First-principles data

With r2SCAN, we obtain for Cd4MgSe5 in I-4m2 a lowest optical phonon frequency at Γ (imaginary shown as negative) of 35.46 1/cm, an orientationally averaged electronic relative permittivity εr,∞ of 5.940 and a mean long-wavelength refractive index of 2.437.
Calculations on SrInO3 in Pm-3m, no. 221 with HSE06 yield a cell volume per atom of 14.0 Å^3/atom.
Calculations on Bi2ScAlO6 in R3, no. 146 with r2SCAN yield a cell volume per atom of 12.4 Å^3/atom.
Calculations on Al2PAs in P-4m2, no. 115 (under an applied pressure of 4 GPa) with MS1 yield a cell volume per atom of 21.0 Å^3/atom.
Calculations on NbCo5 in F-43m (at 6 GPa) with PBEsol yield a cell volume per atom of 11.2 Å^3/atom.
With LDA, we obtain for Ta2Ge in I4/mmm, no. 139 (same cell size and shape as Ta2Sn) an electronic density of states near the Fermi level (within about 0.2 eV) of 0.509 states/eV per atom and an average Fermi velocity of 4.944 10⁵ m/s.
Calculations on W8Pd in I4/mmm, no. 139 with HSE06 yield a cell volume per atom of 15.8 Å^3/atom.
Calculations on CdEr3N in Pm-3m, no. 221 with MACE-MPA-0 (machine-learned potential) yield a lowest optical phonon frequency at Γ (imaginary shown as negative) of 76.14 1/cm.
With RPA@r²SCAN, we obtain for VRuAs in F-43m, no. 216 an E_form of -0.40 eV per atom.
Calculations on MgZn2WAs4 in I-42m, no. 121 with HSE06 yield a computed bandgap energy of 0.00 eV.
With PBEsol, we obtain for Li2ScTlS2Se2 in P1 (-2.25% uniaxial strain along [010]) a cell volume per atom of 24.3 Å^3/atom.
Calculations on stannite Cu2ZnSiTe4 in I-42m, no. 121 with PBEsol (remark: without LO-TO splitting) yield a highest Γ-point phonon frequency of 345 1/cm.
Calculations on MgCd3SeTe3 in Amm2, no. 38 with HSE06 yield a computed bandgap energy of 1.62 eV.
Calculations on Sr2Si2As3P in C2 with PBEsol (remark: doubtful) yield an orientationally averaged electronic relative permittivity εr,∞ of 11.19 and a mean long-wavelength refractive index of 3.345.
Calculations on GaAl2N2P in I-4m2 with HSE06 yield a computed direct band gap of 1.177 eV.
Calculations on Nowotny–Juza LiMgAs with PET-OMAD-S (machine-learned potential) yield an average lattice thermal conductivity at 300 K of 8.421 W/m-K and a lattice thermal conductivity (κxx + κyy + κzz)/3 at 300 K with one isotope per element of 8.541 W/m-K.
Calculations on ScGa2 in Cmcm, no. 63 with PET-OMAD-S (machine-learned potential) (remark: without LO-TO splitting) yield a highest Γ-point phonon frequency of 264 1/cm.
With PBEsol+D3, we obtain for Al3Ga5P3As4Sb in Pm (remark: doubtful: it includes the strain energy of another functional's geometry) a mixing energy relative to Ga8P3As4Sb and Al8P3As4Sb in the Pm structure of 8.366 meV atom⁻¹.
With r2SCAN, we obtain for SrPb3Se4 in Cmmm, no. 65 a cell volume per atom of 29.9 Å^3/atom.
Calculations on MgCd3HgO5 in P1, no. 1 with MACE-MPA-0 (machine-learned potential) yield an E_form of -1.30 eV per atom.
Calculations on TiNbSi2 in Immm, no. 71 with PBEsol yield an E_form of -0.54 eV per atom.
With r2SCAN, we obtain for RbTlInNbTe4 in I222, no. 23 (remark: without LO-TO splitting) a highest Γ-point phonon frequency of 268 1/cm.
Calculations on Ba2SrNa in F-43m, no. 216 with MACE-MPA-0 (machine-learned potential) yield a bulk modulus K of 8 GPa.
Calculations on InGa3P4 in P3m1, no. 156 with PBEsol yield a lowest optical phonon frequency at Γ (imaginary shown as negative) of 50.47 1/cm.
With HSE06, we obtain for RuSi2 in I4/mcm (on the lattice of CoSi2) a computed bandgap energy of 0.00 eV.
With PET-OMat-S (machine-learned potential), we obtain for kesterite Cu2ZnGeSe4 a lowest optical phonon frequency at Γ (imaginary shown as negative) of 60.31 1/cm, an average lattice thermal conductivity at 300 K of 4.894 W/m-K, a κL perpendicular to c at 300 K of 4.740 W/m-K, a c-axis component of the lattice thermal conductivity tensor at 300 K of 5.201 W/m-K and a lattice thermal conductivity (κxx + κyy + κzz)/3 at 300 K with one isotope per element of 4.952 W/m-K. As measured, Cu2ZnGeSe4 (phase not stated) has a thermal conductivity of 3.21 W/(m K) (300 K).
Calculations on TiIr2 in Cmmm, no. 65 with r2SCAN yield an E_form of -0.86 eV per atom.
Calculations on LaLuY2O6 in Pm, no. 6 with r2SCAN yield a mass density of 6.946 g/cm³, a mean nearest-neighbour distance of 2.260 Å, a unit-cell edge length a of 5.869 Å, a unit-cell parameter b of 3.669 Å, a lattice constant c of 6.525 Å and a β (conventional cell) of 90.99 degrees.
Calculations on Ca2SnGeS4 in P2/m, no. 10 (same cell size and shape as Ca2SnGeSe4) with r2SCAN (remark: without LO-TO splitting) yield a highest Γ-point phonon frequency of 233 1/cm.
Calculations on β-GaSe in P63/mmc (+2% biaxial strain in the (10-10) plane, other dimensions held) with DD-RSH-CAM yield a computed direct band gap of 2.269 eV. In experiments on unstrained GaSe (P63/mmc), the smallest direct gap is 1.97 eV (powder, diffuse reflectance).
With PBEsol, we obtain for Ag2CuAl in P2/m, no. 10 a resistivity ρ at 300 K of 7.2 uOhm cm.
Calculations on MgBeCd4Se2Te4 in C2, no. 5 with r2SCAN yield a polycrystalline longitudinal elastic wave velocity vl of 3.607 km/s, a transverse elastic wave velocity in the polycrystal of 1.800 km/s and a Debye temperature from elastic wave velocities of 193.0 K.